Computed values

formula  symmetry  system  method  remark  result  measured
hafnium oxide (HfO₂)  -  (001)-cut slab, t ≈ 10 Å, outermost O atoms replaced with S  DFT (PBE)  -  E_vac − E_CBM 4.3 eV  -
rhombohedral MgSnAs₂  R3m  neutral As vacancy (V(As)) (next to 3 Mg and 1 Sn), 28-site supercell  DFT (PBE)  -  mean radial displacement of the defect's first coordination shell (positive outward) 0.050 Å; largest displacement of a host atom 0.432 Å  -
Ag5InSnSb  Pmm2  neutral Sb-on-In antisite, 32-atom cell, from the pure elements  DFT (PBEsol)  -  formation energy E_f 0.5 eV  -
cubic Mo₆PtAl  Pm3̄  neutral Pt vacancy (V(Pt)), 32-atom supercell, elemental reference states  DFT (PBEsol)  -  formation energy E_f 4.4 eV  -
(112̄0) rhombohedral PdPtF₆ surface  R3̄  13.2 Å thick  DFT (r2SCAN)  -  E_vac − E_VBM 8.3 eV  -
Nb4V2C3  C2/m  -  DFT (PBE)  -  density of states within about 0.2 eV of the Fermi energy 0.559 states/eV per atom  -
AgSbTe2  R-3m  -  DFT (PBE)  -  density of states within about 0.4 eV of the Fermi energy 0.241 states/eV per atom  -
orthorhombic NbWMo₂S₈  Pmm2  neutral S-on-Mo antisite (S(Mo)) (site 1 of 2), 24-site supercell  GFN1-xTB (tight binding)  -  density of states within about 0.4 eV of the Fermi energy 0.438 states/eV per atom  -
chromium(III) chloride (CrCl₃)  -  isolated sheet  hybrid DFT (HSE06)  -  E_vac − E_CBM 4.4 eV  -
monoclinic Y₉ScIn₂N₁₂  C2/m  -  DFT (PBE)  -  average bond length from Sc to its 6 closest atoms 2.339 Å; average bond length from In to its 6 closest atoms 2.420 Å  -
hexagonal CoVTe₄  P6̄m2  W-on-vanadium substitution (W(V)), 1 out of 4  rev-vdW-DF2  -  density of states within about 0.4 eV of the Fermi energy 0.685 states/eV per atom; spin polarization near EF -9.51 %; total spin moment per cell 1.635 μB; maximum local spin moment 0.541 μB  -
trigonal ordered AlAs₀.₅Sb₀.₅  P3m1  -  PBE+D2  -  calculated minimum direct energy gap 0.323 eV  -
rhombohedral ordered Mg₀.₅Hg₀.₅S  R3m  -  PET-MAD-S 1.6 (machine-learned potential)  -  volume per atom 24 A^3/atom  -
clausthalite (lead selenide)  -  (110) surface, 11.0 Å thick  DFT (PBE)  -  mean nearest-neighbor separation 2.987 Å; geometric slab thickness excluding atomic radii 8.659 Å; minimum nearest-neighbour distance 2.939 Å  -
(001) tetragonal In₂MoO₆ surface  P4₂/mnm  9.6 Å thick  DFT (PBE)  -  mean nearest-neighbor separation 1.969 Å; geometric slab thickness excluding atomic radii 7.719 Å; minimum nearest-neighbour distance 1.882 Å  -
La2O3  C2/m  N substituting for O (12-fold site), under -4.5% of biaxial strain in the (11-20) plane, 1 in 15  DFT (PBEsol)  -  total spin moment per cell 1 μB; maximum local spin moment 0.689 μB  -
TiNiSi  F-43m  -  PET-MAD-S 1.6 (machine-learned potential)  -  volume per atom 14 A^3/atom  TiNiSi (Pnma): volume = 13.19 Å³/atom (diffraction)
KRbSn2O3  R-3m  -  DFT (r2SCAN)  -  harmonic mean of the directional hole effective masses 0.240 m_0; shear modulus (VRH average) 24.08 GPa; Hill-averaged Young's modulus 56.89 GPa; C11 88.31 GPa; C12 24.69 GPa; C13 5.52 GPa  -
Hf3Ti2NbN6  Pm  neutral Hf vacancy (site 3 of 3), 24-atom cell, from the pure elements  MACE-MPA-0 (machine-learned potential)  -  formation energy E_f 3.5 eV  -
Y2Sc2InN5  C2/m  (100) surface, 14.3 Å film  DFT (r2SCAN)  doubtful: it includes the strain energy of another functional's geometry  surface energy γ 3.3 J/m2  -
aluminum antimonide (AlSb)  -  (110) surface, 6.6 Å thick  rSCAN  doubtful: it includes the strain energy of another functional's geometry  surface energy γ 0.7 J/m2  -
hexagonal Ag₃Li₃Ga₂  P6̄m2  In-on-Ag substitution (In(Ag)), 1 out of 9  MACE-MPA-0 (machine-learned potential)  -  substitution energy E_sub 0.0 eV  -
gallium antimonide (GaSb)  -  (110)-cut slab, roughly 9 angstroms thick  RPBE+D3  -  E_vac − E_CBM 3.9 eV  -
(100) tetragonal SrCuNiAs₂ surface  I4̄m2  6.2 Å thick  DFT (PBEsol)  -  density of states within about 0.2 eV of the Fermi energy 0.561 states/eV per atom  -